Computed values

Crystal; Space group; System; Method; Remark; Result; experimental value
La2S2Te; I4/mmm, tetragonal; -; WC; doubtful: it includes the strain energy of another functional's geometry; heat of formation -1.91 eV atom⁻¹; -
GaBPAs; R3m, rhombohedral; (0001) biaxial strain, ε = +2.4%; PET-MAD-S 1.6 (machine-learned potential); -; "strain energy per atom 13.83 meV atom⁻¹; half-trace of the in-plane stress tensor (compression negative) 5.194 GPa"; -
Rh; Fm-3m; -; SevenNet-0 (machine-learned potential); -; cell volume per atom 14.3 Å3/atom; volume 13.75 Å³/atom (diffraction)
CuAs2O6; P-1, triclinic; -; HSE06 hybrid DFT; -; largest on-site spin moment 0.717 μB; -
Pb3Zn3S2Se4; P3m1; on the lattice of Hg3Zn3S2Se4; HSE06 hybrid DFT; -; computed min. direct gap 1.682 eV; -
InSb4Te7; P-3m1; +1.6% biaxial strain in the (0001) plane; optB88-vdW; -; near-Fermi-level density of states (DOS, window half-width ≈ 0.4 eV) 0.269 states/eV per atom; -
ScRhIn5; P4/mmm; +0.5% uniaxial strain along [100]; GGA-PBEsol; -; cell volume per atom 21.4 Å3/atom; -
TaNbPd4; Cmmm, orthorhombic; (001) biaxial strain, ε = +2%; BEEF-vdW; -; near-Fermi-level density of states (DOS, window half-width ≈ 0.2 eV) 0.720 states/eV per atom; -
Au5Al; Pmmn, orthorhombic; -; MACE-MPA-0 (machine-learned potential); -; minimum optical phonon frequency ω_min at the Γ point (imaginary modes negative) 34.26 cm⁻¹; -
CaMgTa4O10; Amm2, orthorhombic; -; vdW-DF-cx; doubtful: it includes the strain energy of another functional's geometry; heat of formation -2.65 eV atom⁻¹; -
gamma-Ti3O5; C2/c, monoclinic; [010], [100] shear strain component = +4.5%; GFN1-xTB (tight binding); doubtful: the average over energy may be far from the value at the Fermi level itself, and can even change the other way; near-Fermi-level density of states (DOS, window half-width ≈ 0.4 eV) 1.369 states/eV per atom; -
Ba3Lu2O6; I4/mmm, tetragonal; -; MACE-MPA-0 (machine-learned potential); -; minimum optical phonon frequency ω_min at the Γ point (imaginary modes negative) 47.06 cm⁻¹; -
In2Al5As6P; R3m; -; HSE06 hybrid DFT; -; computed min. direct gap 1.800 eV; -
TiMo4In; F-43m, cubic; -; GGA-PBEsol; -; computed bandgap 0.00 eV; -
Sr2PtCoSi2; P-4m2; -; DFT-LDA; -; near-Fermi-level density of states (DOS, window half-width ≈ 0.2 eV) 0.500 states/eV per atom; -
Hf4TiS5Se5; P3m1, trigonal; (0001) biaxial strain, ε = +1%; DFT-LDA; doubtful: the gap is so narrow that the bands may be crossed or inverted; computed bandgap 0.10 eV; -
Sc2ZrTaN4; P2/m, monoclinic; +0.75% uniaxial deformation along [001]; GGA-PBEsol; -; cell volume per atom 11.1 Å3/atom; -
CuNi5Al2; I4/mmm, tetragonal; -; PET-OMat-S (machine-learned potential); -; "Hill shear modulus 83.34 GPa; isotropic Young's modulus in the Voigt–Reuss–Hill (VRH) scheme 216.3 GPa; second-order elastic constant C11 304.3 GPa; second-order elastic constant C12 74.18 GPa; second-order elastic constant C13 153.7 GPa; second-order elastic constant C33 232.4 GPa"; -
Sc3Ti5N8; R-3m, rhombohedral; -; GGA-PBEsol; -; near-Fermi-level density of states (DOS, window half-width ≈ 0.4 eV) 0.346 states/eV per atom; -
Sb2AlP2As; I4/mmm, tetragonal; -; BEEF-vdW; -; "second-order elastic constant C44 27.57 GPa; νH 0.231; longitudinal wave speed cL in a polycrystal 5.072 km/s; polycrystalline shear wave velocity 3.001 km/s; Debye temperature from elastic constants 356.9 K"; -
Pt2Sn3; P2_1/m, monoclinic; (010) biaxial strain, ε = +1.5%; r2SCAN meta-GGA; -; "maximum distance from Pt to its first-shell neighbors 3.381 Å; lattice strain perpendicular to the (010) planes -2.356 %"; -
C18H14O2Se2; P-1, triclinic; +1.5% (010) biaxial strain, out-of-plane dimension fixed; r2SCAN+D3(BJ); doubtful; directionally averaged hole effective mass (harmonic mean) 1.623 m_e; -
Sn2Re2Se5Te3; P3m1; -; HSE06 hybrid DFT; -; near-Fermi-level density of states (DOS, window half-width ≈ 0.4 eV) 0.336 states/eV per atom; -
Au2AgCu2Ga2; C2/m; -; r2SCAN+SOC; -; near-Fermi-level density of states (DOS, window half-width ≈ 0.2 eV) 0.255 states/eV per atom; -
Al3Se2; R-3m; -; r2SCAN meta-GGA; -; "second-order elastic constant C33 139.6 GPa; second-order elastic constant C44 30.98 GPa; νH 0.285; longitudinal wave speed cL in a polycrystal 5.006 km/s; polycrystalline shear wave velocity 2.746 km/s; Debye temperature from elastic constants 336.8 K"; -
Al8N4AsP3; Cm, monoclinic; +1.5% uniaxial deformation along [010]; TPSSh; -; computed min. direct gap 0.712 eV; -
MgCd6ZnS8; P-42m; at 2 GPa; HSE06 hybrid DFT; -; computed bandgap 2.61 eV; -
Ba3NbFe2S9; P-3m1; -; GGA-PBEsol; -; cell volume per atom 20.7 Å3/atom; -
Na3Li3Zn2NiO6; P31m, trigonal; -; PBEsol+SOC; -; "largest on-site spin moment 1.440 μB; magnitude of the largest atomic orbital magnetic moment 0.366 μB"; -
NbMoCo; P3m1; -; DFT-LDA; -; magnetic moment per atom 0.17 μB/atom; -
Mn4FeCo3; Pmmm, orthorhombic; -; GGA-PBEsol; -; "density ρ 8.560 g/cm³; average nearest-neighbor distance 2.418 Å; lattice constant a 2.790 Å; cell parameter along the b axis 3.965 Å; unit-cell edge length c 7.932 Å; average first-shell bond length around the Co site 2.502 Å"; -
La4Rh2Cu3Au; Cm, monoclinic; (001) biaxial strain, ε = +1%; PET-MAD-S 1.6 (machine-learned potential); -; "strain energy per atom 0.938 meV atom⁻¹; half-trace of the in-plane stress tensor (compression negative) 0.633 GPa"; -